First-principles data

Q: What does GFN1-xTB (tight binding) give for InAlP2 (space group P3m1) (-1.5% biaxial strain in the (0001) plane)?
A: The volume per atom is 23 A^3/atom.

Task: estimate the GGA-PBEsol result for Ca2Au intermetallic (space group #139).
Answer: Hill-averaged shear modulus G_H 16.60 GPa, Young's modulus (Voigt–Reuss–Hill average) 42.62 GPa, elastic stiffness coefficient c11 63.13 GPa, elastic stiffness coefficient c12 24.03 GPa, elastic stiffness coefficient c13 20.66 GPa and elastic stiffness coefficient c33 44.16 GPa

Task: estimate the DFT-LDA result for ZrTiGe2O8 (space group #71).
Answer: volume per atom 10 A^3/atom

Q: What does GGA-PBEsol give for Ti3ZnAlIn intermetallic (space group #139)?
A: The volume per atom is 16 A^3/atom.

Task: estimate the r2SCAN-L result for TiTaMo4 intermetallic (space group #65).
Answer: computed bandgap 0.0 eV

Task: estimate the MACE-MPA-0+D3(BJ) (machine-learned potential) result for HfSn2S3Se3 (space group #146).
Answer: formation energy from the elements -0.8 eV atom⁻¹

Task: estimate the r2SCAN+rVV10 result for TaNb2MoCo2 (space group Fmm2).
Answer: computed bandgap 0.0 eV

Task: estimate the HSEsol result for ordered Ga0.2Al0.8P (space group #119) (at the lattice parameters of GaAl4As5).
Answer: computed lowest direct bandgap 2.397 eV

Task: estimate the PET-OMat-S (machine-learned potential) result for AgTlTe (silver thallium telluride) (space group #62) (ε_biax = +1.6% in the (001) plane).
Answer: volume per atom 29 A^3/atom
Experimentally, unstrained AgTlTe (Pnma) has a volume of 27.63 Å³/atom (diffraction).

Q: What does DD-RSH-CAM give for K2Na2MgZn3P4 (space group Fmm2) (+1% uniaxial strain along [100])?
A: The computed lowest direct bandgap is 1.818 eV.

Q: What does r²SCAN give for Na2SrPbBr6 (sodium strontium lead bromide) (space group #146) (at the lattice parameters of Na2SrPbCl6)?
A: The average distance from each atom to its closest neighbor is 2.771 Å and the average distance from the Br site to its 4 nearest neighbors is 2.874 Å.

Task: estimate the HSE result for WPt5 (space group P-62m).
Answer: bulk modulus K 303 GPa

Q: What does GGA-PBEsol give for ZrPtGeSi (space group Pmn21)?
A: The softest optical mode frequency at q = 0 (negative if unstable) is 55.17 1/cm.

Q: What does MACE-MPA-0 (machine-learned potential) give for HfNb2Au9 (space group P-3m1) (on the lattice of Nb2VAu9) (remark: without LO-TO splitting)?
A: The highest optical phonon frequency at Γ is 139 1/cm.

Task: estimate the GGA-PBEsol result for LiNi2P2 (lithium nickel phosphide) (space group #139) (remark: without LO-TO splitting).
Answer: highest optical phonon frequency at Γ 498 1/cm

Task: estimate the DFT-LDA result for PdPtAs4 (palladium platinum arsenide) (space group #14).
Answer: formation energy from the elements -0.5 eV atom⁻¹

Task: estimate the r²SCAN result for PdNi2Ge4 (palladium nickel germanide) (space group #166).
Answer: formation energy from the elements -0.2 eV atom⁻¹

Q: What does r2SCAN+rVV10 give for LaIr3Cu2 (space group P6/mmm)?
A: The volume per atom is 16 A^3/atom.

Task: estimate the PET-MAD-S 1.6 (machine-learned potential) result for IrIn6 intermetallic (space group #123) (ε_biax = -3% in the (110) plane) (remark: without LO-TO splitting).
Answer: highest optical phonon frequency at Γ 178 1/cm

Q: What does r²SCAN give for TaRh7 intermetallic (space group #225)?
A: The crystal density is 13.27 g cm⁻³, the average distance from each atom to its closest neighbor is 2.711 Å, the unit cell dimension a is 7.669 Å and the average distance from the Ta site to its 12 nearest neighbors is 2.711 Å.

Task: estimate the BLYP result for ordered Mg0.5Zn0.5Te (space group #31).
Answer: volume per atom 34 A^3/atom

Task: estimate the r2SCAN+D3(BJ) result for Al2S3 (aluminum sulfide) (space group #12) (at the lattice parameters of Ga2S3).
Answer: softest optical mode frequency at q = 0 (negative if unstable) 74.67 1/cm

Q: What does N12 give for In2AlAsSb2 (space group #156)?
A: The volume per atom is 30 A^3/atom.

Q: What does HSE give for MnPt8 intermetallic (space group #139) ([100]–[001] shear strain: +2.25%)?
A: The density of states within about 0.2 eV of the Fermi energy is 0.554 states/eV per atom, the DOS spin polarization near E_F is 1.33 % and the highest spin moment of any atom is 4.321 μB.